[PET-OMat-S (machine-learned potential)] Y2CrCo2Al (C2/m, No. 12): average volume per atom = 16.9 A^3/atom
[HSE] TiTaMn, (110) film, ~11 Å thick: calculated VBM–CBM gap = 0.00 eV
[PET-OMat-S (machine-learned potential)] VPd3 (Pm-3m, No. 221), Zr_V defect, 1/8 substitution (remark: not the ground state): substitutional energy = -2.21 eV
[mBEEF] Sc4IrNi2 (R-3m), (0001) surface, 7.2 Å film: E_vac − EF = 2.73 eV
[r²SCAN] Sc4PtNi2Au (R-3m, No. 166), (10-10) face, slab thickness = 5.3 Å: calculated VBM–CBM gap = 0.00 eV
[r²SCAN] trigermanium tetranitride (I41/amd, No. 141), Ru_Ge defect (6-fold site), 1/12 substitution: net spin magnetization integrated over the cell = 2 Bohr magnetons
[HSE] dicalcium nitride hydride (Fd-3m, No. 227), (110) face, slab thickness = 8.8 Å: ionisation energy = 2.75 eV
[rVV10] CdSnSCl2 (Cmcm, No. 63), sheet, 1L: cleavage energy = 0.54 J m-2
[r2SCAN+SOC] HfZrTi4N6 (P3m1), neutral Zr vacancy, 48-atom cell: density of states N(E) averaged over approximately EF ± 0.4 eV = 0.374 states/eV per atom
[GGA-PBEsol] YNiSiN, (100) film, about 7 Å thick (on the ordered crystal's own axes), with Fe for the outermost Ni: net magnetization = 0.18 μ_B/atom
[r²SCAN] NbCo4Al5 (P4/mmm, No. 123), (110) face, slab thickness = 4.0 Å: surface energy γ = 2.35 J m-2
[HSE] PdAgF4 (C2/c), Se substituting for F (2-fold site), 1 in 16 (remark: doubtful: it includes the strain energy of another functional's geometry): substitutional energy = 0.49 eV
[DFT-LDA] Ta3MoSi2 (Fmm2), (110) surface, 6.5 Å film: density of states N(E) averaged over approximately EF ± 0.2 eV = 0.655 states/eV per atom
[HSE] CaMgIn (Pnma, No. 62), (001) face, slab thickness = 8.7 Å: E_vac − EF = 3.15 eV
[r²SCAN] SrCuBiSe3 (P21/m, No. 11), (010) face, slab thickness = 8.2 Å: E_vac − E_CBM = 3.34 eV
[PET-MAD-S 1.6 (machine-learned potential)] TaNbSn (I4mm): Hill shear modulus = 72.96 GPa, Young's modulus (Voigt–Reuss–Hill average) = 189.9 GPa, elastic tensor component C11 = 225.3 GPa, elastic tensor component C12 = 131.5 GPa, elastic tensor component C13 = 113.9 GPa, elastic tensor component C33 = 267.2 GPa
[HSE] ScZrPd4Ga2 (P-6m2), Pt substituting for Pd (next to 3 Ga, 4 Pd, 3 Sc and 1 Zr), 1 in 16: density of states N(E) averaged over approximately EF ± 0.4 eV = 0.467 states/eV per atom
[GGA-PBEsol] Mg5Ni (P4/mmm): density of states N(E) averaged over approximately EF ± 0.2 eV = 0.439 states/eV per atom
[PBEsol+DMFT] Ti2NiPtAl10 (I4/mmm, No. 139): largest long-lived d-shell local moment in the paramagnetic state = 0.215 Bohr magnetons, largest instantaneous d-shell moment m_inst = 1.669 Bohr magnetons, quasiparticle mass enhancement = 1.120
[HSE] Zr2TiAl3 (P63/mmc, No. 194), v_Ti^{×} defect, 36-atom host supercell (remark: doubtful: the average over energy may be far from the value at the Fermi level itself, and can even change the other way): density of states N(E) averaged over approximately EF ± 0.4 eV = 0.552 states/eV per atom
[GGA-PBEsol] Ti3Se4 (C2/m, No. 12), (010) face, slab thickness = 5.2 Å: calculated VBM–CBM gap = 0.00 eV; vs measured: bulk Ti3Se4 (C2/m): band gap = 0 eV (metallic, no gap)
[DFT-LDA] Ga2NAs (Pm): density of states N(E) averaged over approximately EF ± 0.4 eV = 0.099 states/eV per atom
[PET-OMAD-S (machine-learned potential)] Pt2ZnAu (C2/c): speed of sound (shear waves, polycrystal) = 1.454 km/s, Debye temperature from elastic wave velocities = 198.6 K
[GGA-PBEsol] Y4Ga3Au (Cm): enthalpy of formation = -0.72 eV per atom